- Cu4Zr2Te5S (Cm): DFT (PBEsol) computed smallest direct gap 0.289 eV
- AlO (Imm2), -3% biaxial strain in the (010) plane: TASK (remark: doubtful) electron effective mass 0.56 electron masses
- KLaSn$_2$O$_6$ (P4/mmm): vdW-DF-cx formation energy -2.36 eV per atom
- chalcopyrite AgInSe$_2$ (I$\bar{4}$2d), -0.5% biaxial strain in the (110) plane: DFT (PBEsol) volume 27.2 Å³ per atom; vs expt.: unstrained AgInSe2 (I-42d): volume = 27.00 Å³/atom (diffraction)
- Ta$_4$V$_5$ (I4/mmm), on the lattice of Ta4Nb5: DFT-LDA density of states within about 0.2 eV of the Fermi level 1.901 states/eV per atom
- Mn$_3$Ni (P$\bar{4}$m2): MACE-MPA-0 (machine-learned potential) elastic Debye temperature 521.8 K
- Sn$_2$Te$_3$ (P1), +1% biaxial strain in the (001) plane: sX-LDA computed smallest direct gap 0.806 eV
- Cs2YbBrCl3 (Cmcm): r2SCAN meta-GGA volume 35.9 Å³ per atom
- Au$_2$InPd$_7$Sn$_2$ (Cm), at 5 GPa: r2SCAN meta-GGA longest distance from In to its first shell of neighbours 3.069 Å, change in volume -3.241 %
- ZnNi$_5$ (P$\bar{6}$2m): DFT (PBEsol) formation energy -0.06 eV per atom
- MgNbFeAl (F$\bar{4}$3m): PET-OMat-S (machine-learned potential) formation energy -0.08 eV per atom
- CH3Cl3Sn (Pnma), +2.4% shear strain between [001] and [010]: PET-MAD-S 1.6+D3(BJ) (machine-learned potential) energy relative to the unstrained cell 0.070 meV/atom, shear stress 0.070 GPa
- MnPd$_2$ (Cmcm), on the lattice of MnFe2: DFT (PBEsol) density of states within about 0.2 eV of the Fermi level 1.206 states/eV per atom, spin polarisation near the Fermi level 40.84 %, shear modulus (Hill average) 205.0 GPa, Young's modulus (Hill average) 565.4 GPa, largest spin moment on one atom 1.165 μB, Poisson's ratio (Hill average) 0.379; vs expt.: unstrained MnPd2 (orthorhombic, Pnma): ordered moment = 4 μB (powder, for Mn, sample with 32 at% Mn, neutron diffraction)
- NaCl (R3m): r2SCAN meta-GGA electron effective mass 0.49 electron masses
- CsClF (I4/mmm): BEEF-vdW bulk modulus 16 GPa
- MgScPt2Ga2 (P-3m1): SCAN (remark: doubtful: it includes the strain energy of another functional's geometry) formation energy -1.06 eV per atom
- CaMgAg$_2$Au$_3$ (C2): HSE06 hybrid DFT computed band gap 0.00 eV
- kyanite (Al$_2$SiO$_5$), -2.4% uniaxial strain along [100]: r2SCAN meta-GGA electron effective mass 0.42 electron masses
- Mg$_4$Sc$_6$HfZr (I4/mmm), -1% biaxial strain in the (001) plane: HSE06 hybrid DFT computed band gap 0.00 eV
- LuAlSi$_2$ (P$\bar{3}$m1): DFT (PBEsol) volume 18.3 Å³ per atom
- Zn$_2$HfSiO$_6$ (R3): HISS volume 9.8 Å³ per atom
- Al$_2$Ge$_2$O$_7$ (P4$_3$2$_1$2): vdW-DF-cx (remark: doubtful) hole mass (harmonic mean over directions) 1.852 m_e
- TaCo$_6$Ti$_5$ (Cmmm): DFT (PBEsol) density of states within about 0.4 eV of the Fermi level 1.182 states/eV per atom, spin polarisation near the Fermi level 9.98 %, largest spin moment on one atom 0.837 μB
- Li$_2$PdAl (F$\bar{4}$3m): OFR2 density of states within about 0.2 eV of the Fermi level 0.368 states/eV per atom, mean Fermi velocity 8.519 10⁵ m/s